LuSi2NbO8 (I-4), Al substituting for Si (site 2 of 2), 1 in 8; HSE06 (remark: doubtful: a hybrid seldom loses a moment, so this one has probably kept a false state from its start); calculated widest DOS gap near the Fermi level E_F: 4.005 eV; calculated E_LUMO − E_HOMO: 0.000 eV; total spin moment m_s of the cell: 0.000 μ_B; maximum site-projected spin moment: 0.000 μ_B
lead metastannate (R-3, No. 148), Sb replacing Sn, substitution level 1/8; HSE06; calculated widest DOS gap near the Fermi level E_F: 3.793 eV; calculated E_LUMO − E_HOMO: 0.000 eV [measured: undoped PbSnO3 (Fd-3m): band gap 2.8 eV (powder, UV-vis diffuse reflectance)]
LiZrRhPb (F-43m, No. 216), Sb replacing Pb, substitution level 1/8; vdW-DF2; calculated widest DOS gap near the Fermi level E_F: 1.143 eV; calculated E_LUMO − E_HOMO: 0.000 eV
Ga4AlN5 (Imm2), B substituting for Ga (site 2 of 2), 12.5% B; r2SCAN; calculated widest DOS gap near the Fermi level E_F: 2.870 eV; calculated E_LUMO − E_HOMO: 2.870 eV [measured: Al0.2Ga0.8N (alloy, wurtzite, P63mc): band gap 3.88 eV (film, 295 K, optical transmission)]
strontium metaniobate (P2_1/c, No. 14), Se replacing O (site 5 of 6), substitution level 1/24; RS-DDH; calculated widest DOS gap near the Fermi level E_F: 3.060 eV; calculated E_LUMO − E_HOMO: 3.060 eV [measured: undoped SrNb2O6 (P21/c): band gap 4.18 eV (powder, UV-vis diffuse reflectance absorption edge)]
Cd4Zn3S6Se (R3m), neutral S vacancy (site 6 of 6), 42-atom cell; HSE06; calculated widest DOS gap near the Fermi level E_F: 1.851 eV; calculated E_LUMO − E_HOMO: 1.851 eV
In2GeSiO7 (Cm, No. 8), Ti replacing In, substitution level 1/6; DD-r2SCANH; calculated widest DOS gap near the Fermi level E_F: 3.153 eV; calculated E_LUMO − E_HOMO: 2.905 eV; total spin moment m_s of the cell: 1 μ_B; maximum site-projected spin moment: 0.742 μ_B
BiIn3Se6 (P21/m), Hf substituting for Bi, 1 in 4; HSE06+D3(BJ); calculated widest DOS gap near the Fermi level E_F: 1.402 eV; calculated E_LUMO − E_HOMO: 0.000 eV
CsRbC2 (Pnma, No. 62), neutral Cs monovacancy, 32 atoms per supercell; DD-r2SCANH; calculated widest DOS gap near the Fermi level E_F: 4.809 eV; calculated E_LUMO − E_HOMO: 0.125 eV; total spin moment m_s of the cell: 1 μ_B; maximum site-projected spin moment: 0.150 μ_B
RbKMg2Bi2 (P4mm, No. 99), neutral Mg monovacancy, 24 atoms per supercell; r2SCAN (remark: doubtful: the moment doesn't fit the electron count, so bands are partly filled on this k-mesh); calculated widest DOS gap near the Fermi level E_F: 0.532 eV; calculated E_LUMO − E_HOMO: 0.000 eV
Cu2MoTe4 (I-4, No. 82), neutral Cu monovacancy, 35 atoms per supercell; HSE06; calculated widest DOS gap near the Fermi level E_F: 0.703 eV; calculated E_LUMO − E_HOMO: 0.000 eV
Lu2Sn2O7 (Fd-3m); r2SCAN; calculated widest DOS gap near the Fermi level E_F: 3.466 eV; calculated E_LUMO − E_HOMO: 3.466 eV
Hf2ZrTiSe8 (C2/m, No. 12), Bi replacing Hf, substitution level 1/8; HSE06+D3(BJ); calculated widest DOS gap near the Fermi level E_F: 0.787 eV; calculated E_LUMO − E_HOMO: 0.000 eV
corundum-type In2O3 (R-3c); HSE12; calculated widest DOS gap near the Fermi level E_F: 3.216 eV; calculated E_LUMO − E_HOMO: 3.216 eV [measured: optical gap 3.7 eV (corundum (α))]
RbCN5O2 (P1), Ba substituting for Rb, 1 in 4; HSE06; calculated widest DOS gap near the Fermi level E_F: 2.652 eV; calculated E_LUMO − E_HOMO: 0.510 eV; total spin moment m_s of the cell: 1 μ_B; maximum site-projected spin moment: 0.314 μ_B
Na2CdGeSe4 (I-4), neutral Na-on-Cd antisite, 32-atom cell; HSE06; calculated widest DOS gap near the Fermi level E_F: 2.458 eV; calculated E_LUMO − E_HOMO: 0.000 eV; total spin moment m_s of the cell: 0.999 μ_B; maximum site-projected spin moment: 0.072 μ_B
AlSeI (C2/m, No. 12); HSE06+D3(BJ); calculated widest DOS gap near the Fermi level E_F: 2.687 eV; calculated E_LUMO − E_HOMO: 2.687 eV
In3Ga3P2As4 (P1); r2SCAN; calculated widest DOS gap near the Fermi level E_F: 0.301 eV; calculated E_LUMO − E_HOMO: 0.301 eV
orthorhombic bismuth metasilicate (Cmc2_1, No. 36), Ga replacing Si, substitution level 1/4; HSE06; calculated widest DOS gap near the Fermi level E_F: 2.810 eV; calculated E_LUMO − E_HOMO: 1.188 eV; total spin moment m_s of the cell: 1 μ_B; maximum site-projected spin moment: 0.200 μ_B
Cs2SrCdAs2 (P-4m2, No. 115), neutral Ar interstitial, 48 atoms per supercell; MS1; calculated widest DOS gap near the Fermi level E_F: 0.995 eV; calculated E_LUMO − E_HOMO: 0.995 eV
hafnon (hafnium(IV) silicate), vanadium replacing Hf, V doping level: 25%; HISS; calculated widest DOS gap near the Fermi level E_F: 4.256 eV; calculated E_LUMO − E_HOMO: 4.256 eV; total spin moment m_s of the cell: 1 μ_B; maximum site-projected spin moment: 0.968 μ_B [measured: undoped HfSiO4 (amorphous): band gap 6.0 eV]
sodium hexafluorobismuthate (R-3, No. 148); r2SCAN; calculated widest DOS gap near the Fermi level E_F: 5.374 eV; calculated E_LUMO − E_HOMO: 3.921 eV
zinc-blende BeS (F-43m), Br substituting for S, 3.7% Br; HSE06; calculated widest DOS gap near the Fermi level E_F: 4.028 eV; calculated E_LUMO − E_HOMO: 0.000 eV [measured: undoped BeS (F-43m): band gap 5.5 eV]
NaSrLaBr6 (P3, No. 143); HSE06; calculated widest DOS gap near the Fermi level E_F: 5.165 eV; calculated E_LUMO − E_HOMO: 5.165 eV